Calculated properties

Task: estimate the SevenNet-l3i5 (machine-learned potential) result for TiMoCoAl$_5$ (No. 123) (+1% uniaxial strain along [100]).
Answer: strain energy per atom 0.017 meV atom⁻¹ and uniaxial stress (tension positive) 0.049 GPa

Q: What does PET-OMat-S (machine-learned potential) give for ordered CdS$_{0.5}$Se$_{0.5}$ (No. 160)?
A: The cell volume per atom is 28.0 Å3/atom.

Q: What does LDA give for Cs$_3$VO$_4$ (No. 121)?
A: The calculated smallest direct gap is 3.348 eV.

Task: estimate the PET-MAD-S 1.6 (machine-learned potential) result for SnBi$_2$Se$_4$ (No. 22).
Answer: cell volume per atom 29.3 Å3/atom

Q: What does HSE06@PBE give for KLuS$_2$ (No. 166) (+1.5% biaxial strain in the (10-10) plane)?
A: The calculated band gap is 3.35 eV.
As measured, KLuS2 (R-3m) has an optical gap of 4.03 eV (at room temperature, by photoluminescence excitation, on Eu-doped single-crystalline platelets).

Task: estimate the PBE result for VIrSi (No. 62).
Answer: unit-cell edge length a 6.188 angstrom, b 3.774 angstrom and unit-cell parameter c 7.142 angstrom

Q: What does GFN1-xTB (tight binding) give for Ge$_2$Si (No. 44)?
A: The cell volume per atom is 23.5 Å3/atom.

Task: estimate the PBEsol result for fluorite-type PbF$_2$ (+2.4% biaxial strain in the (001) plane).
Answer: directional harmonic mean hole mass ⟨1/m$_h$*⟩⁻¹ 3.323 m_e, strain energy per atom 6.363 meV atom⁻¹ and direction-averaged in-plane stress σ$_{ip}$ (positive for tension) 2.806 GPa

Task: estimate the PBEsol result for Ba2TiVS6 (P-3m1) (-2% biaxial strain in the (0001) plane).
Answer: magnetic moment per atom 0.03 Bohr magnetons per atom

Q: What does PET-OMat-S (machine-learned potential) give for NbMoPt$_6$ (No. 187) (+1% uniaxial strain along [0001])?
A: The strain energy per atom is 1.400 meV atom⁻¹ and the uniaxial stress (tension positive) is 2.808 GPa.

Q: What does RPBE give for ZrMoS$_4$ (No. 187) (+1.5% uniaxial strain along [11-20], other dimensions held)?
A: The calculated band gap is 0.00 eV.

Task: estimate the PBEsol result for HfTiO4 (I-4m2) (-1.2% biaxial strain in the (001) plane).
Answer: calculated smallest direct gap 2.584 eV

Task: estimate the PBE+U result for Ca4VNbO8 (Cmmm).
Answer: calculated E$_{CBM}$ − E$_{VBM}$ over the mesh k-points only (may exceed the true E$_g$, taken as 0 if below 0.1 eV) 1.40 eV

Q: What does r2SCAN give for Hg5S2Se2Te (I-4m2)?
A: The volumetric mass density is 7.661 g/cm3, the average nearest-neighbour interatomic distance is 2.651 angstrom, the unit-cell edge length a is 4.386 angstrom, the unit-cell parameter c is 30.48 angstrom and the average Hg-site bond length (4 nearest neighbors) is 2.673 angstrom.

Q: What does r2SCAN+SOC give for MgPb5Se3Te3 (P3m1)?
A: The effective mass of electrons is 0.48 m_e.

Q: What does PBE give for cubic PbZrO$_3$?
A: The cell volume per atom is 14.7 Å3/atom.
Experimentally, PbZrO3 (Pbam) has a volume of 14.25 Å³/atom (300 K, diffraction).

Q: What does LDA give for Na$_2$Sn$_2$O$_3$ (No. 166)?
A: The E$_{form}$ is -1.56 eV/atom.

Task: estimate the PBEsol result for ordered In$_2$S$_{2.5}$Se$_{0.5}$ (No. 5) (+2.4% biaxial strain in the (010) plane) (remark: doubtful: the gap is so narrow that the bands may be crossed or inverted).
Answer: calculated band gap 0.08 eV

Q: What does PET-OMat-S (machine-learned potential) give for TiO2(B) (C2/m)?
A: The cell volume per atom is 12.2 Å3/atom.
Experimentally, TiO2 (P42/mnm) has a volume of 10.39 Å³/atom (diffraction).

Task: estimate the HSE03 result for LiVNbO$_4$ (No. 95) (remark: not the ground state).
Answer: largest on-site spin moment 2.038 Bohr magnetons

Task: estimate the AM05 result for LaInSb (No. 109) (on the lattice of LaInBi).
Answer: density of states N(E) averaged over approximately E$_F$ ± 0.2 eV 0.473 states/eV per atom

Task: estimate the PET-MAD-S 1.6 (machine-learned potential) result for Sn (No. 221).
Answer: cell volume per atom 28.6 Å3/atom
Measurements on Sn (I41/amd) find a volume of 27.05 Å³/atom (diffraction).

Q: What does revPBE give for CaF2-type CoSi$_2$?
A: The elastic modulus C$_{44}$ is 81.53 GPa.
Experimentally, it has a C44 of 84 GPa (single crystal, 298 K, ultrasonic).

Task: estimate the PBE+D3(BJ) result for ZnSnS$_3$ (No. 156) (started as P3m1).
Answer: wavenumber of the lowest-lying optical phonon at the Brillouin zone centre (negative if imaginary) 28.69 cm⁻¹

Task: estimate the PBEsol result for LiAuTe (No. 63) (remark: doubtful).
Answer: unit-cell edge length a 4.697 angstrom and unit-cell parameter c 7.396 angstrom

Q: What does LDA give for ordered PbZr$_{0.5}$Ti$_{0.5}$O$_3$ (No. 99) (remark: doubtful: it includes the strain energy of another functional's geometry)?
A: The E$_{form}$ is -2.71 eV/atom.

Q: What does MACE-MPA-0 (machine-learned potential) give for RhCo (No. 187)?
A: The elastic modulus C$_{44}$ is 97.79 GPa, the ν$_{VRH}$ is 0.280, the longitudinal sound velocity v$_l$ (polycrystalline) is 6.053 km/s, the shear sound speed (polycrystalline) is 3.346 km/s and the θ$_D$^el is 473.4 K.

Q: What does PBE give for a freestanding sheet of W$_2$MoS$_5$Se (remark: doubtful)?
A: The ionization potential is 5.79 eV.

Task: estimate the PBE result for ordered CoGe$_{0.25}$Si$_{0.75}$ (No. 4) (at 5 GPa).
Answer: density of states N(E) averaged over approximately E$_F$ ± 0.4 eV 0.375 states/eV per atom

Q: What does PBE give for Cs$_4$BiNbCl$_{12}$ (No. 166)?
A: The cell volume per atom is 37.3 Å3/atom.

Task: estimate the PBE result for Li$_2$AgAuPd$_2$O$_4$ (No. 25) (+2% biaxial strain in the (100) plane).
Answer: strain energy per atom 3.758 meV atom⁻¹ and direction-averaged in-plane stress σ$_{ip}$ (positive for tension) 2.516 GPa

Q: What does LDA (VWN) give for fcc Ni (remark: doubtful)?
A: The largest on-site spin moment is 0.000 Bohr magnetons.
When Ni (Fm-3m) is measured, the ordered moment is 0.6 μB (for Ni, reduced to saturation at 0 K).